Simulation summary

* CoAgRb2Cl6 [P-3m1]: HSE06 hybrid DFT heat of formation -1.30 eV/atom
* Mo5TiTa3 [Cm]: PET-OMat-S (machine-learned potential) VRH shear modulus G 65.28 GPa, polycrystalline Young's modulus (Hill) 177.6 GPa, frequency of the highest optical mode at Γ in the computed cell 246.9 1/cm, enthalpy of mixing ΔH_mix from the Fmmm end members Ti4Mo5 and Ta4Mo5 -0.449 meV/atom, Poisson's ratio (Hill) 0.360, polycrystalline P-wave velocity 5.010 km/s
* Y3ScO6 [R-3], P substituting for O (site 2 of 2), 1 in 24: HSE06 hybrid DFT energy of substitution 6.96 eV
* Ga2Ti6P [P-62m], Hf substituting for Ti (12-fold site), 1 in 18: r2SCAN meta-GGA energy of substitution 0.45 eV
* SnPbCa2O6 [P21/c]: DFT-LDA theoretical band gap 1.74 eV
* Rb4Au2SbBi [Amm2], neutral missing Sb atom, 32-atom cell: B1WC maximum local spin moment 0.026 μB
* HfSnPtSe6 [Cm], sheet, 2 layers: HSEsol (remark: doubtful) electron affinity χ 4.67 eV
* Sc7Ga3N2 [Cmmm], neutral Ga interstitial, 24-atom cell, from the pure elements: HSE06 hybrid DFT (remark: doubtful: it includes the strain energy of another functional's geometry) defect formation enthalpy ΔHf 1.41 eV
* GaCrTaC [P-6m2], Zr substituting for Ta, 1 in 8: DFT (PBEsol) density of states within about 0.4 eV of the Fermi energy 0.650 states/eV per atom, spin polarization around the Fermi energy 0.76 %, net spin magnetisation per cell 0.249 μB, maximum local spin moment 0.094 μB
* MgYPt2 [Fm-3m]: DFT-LDA (remark: doubtful: it includes the strain energy of another functional's geometry) heat of formation -0.99 eV/atom
* K5H3F2 [C2/m]: PBEsol+D3 effective mass of electrons 0.96 mₑ
* In3AlAs2Sb2 [P3m1]: HSE06 hybrid DFT (remark: doubtful: it includes the strain energy of another functional's geometry) heat of formation -0.28 eV/atom
* GaTlF6 [R-3], Zn substituting for Ga, 1 in 4: HSE06 hybrid DFT (remark: doubtful: it includes the strain energy of another functional's geometry) energy of substitution 5.21 eV
* CuUSb2 [P4/nmm], (101) face, 7.8 Å film: r2SCAN meta-GGA density of states within about 0.2 eV of the Fermi energy 0.450 states/eV per atom, spin polarization around the Fermi energy 57.88 %, maximum local spin moment 2.678 μB
* L12 FePt3 [Pm-3m]: HSE06 hybrid DFT net magnetization 1.33 Bohr magnetons per atom [measured: Fe0.25Pt0.75 (alloy, Fm-3m): saturation moment per atom 0.94 μB (4.2 K, magnetization)]
* CaBe2Ge2-type Co2ThP2, Sb substituting for P (4-fold site), 1 in 12: r²SCAN+rVV10 density of states within about 0.4 eV of the Fermi energy 0.354 states/eV per atom, spin polarization around the Fermi energy 5.35 %, net spin magnetisation per cell 4.184 μB, maximum local spin moment 0.976 μB
* CoI3 [R-3]: r2SCAN meta-GGA effective mass of electrons 2.11 mₑ
* InZnScMg [F-43m]: rMS-RPBEl density of states within about 0.2 eV of the Fermi energy 0.352 states/eV per atom, ⟨vF⟩ 5.700 10⁵ m/s
* HfRhAs [Pnma], (001) surface, 11.3 Å film: r2SCAN meta-GGA E_surf 2.13 J/m²
* TiKF2Cl2 [P4/mmm], neutral K self-interstitial, 24-atom cell, from the pure elements: r2SCAN meta-GGA (remark: doubtful: the cells may be in different spin or electronic states, so their differences needn't come from the stated change) defect formation enthalpy ΔHf -1.44 eV
* SnPt2Y2 [P4/mbm], (100) face, 3.8 Å film: r2SCAN meta-GGA ⟨dNN⟩ 2.736 angstrom, film thickness measured between the outermost atomic centers 2.137 angstrom, separation of the closest pair of atoms 2.713 angstrom
* Lu3Li3Se5S [Cm]: r2SCAN meta-GGA bulk modulus K 47 GPa
* Ca4PtBiO [I4mm], neutral O vacancy, 35-atom cell, from the pure elements: MACE-MPA-0 (machine-learned potential) defect formation enthalpy ΔHf 5.79 eV
* AgC2O2 [P21/c], P substituting for C (site 2 of 2), 12.5% P: DFT (PBEsol) a 3.340 angstrom, unit-cell parameter b 8.201 angstrom, c 9.975 angstrom, average distance from the impurity site to its closest neighbour 1.618 angstrom, per-atom volume change ΔV/V0 3.283 %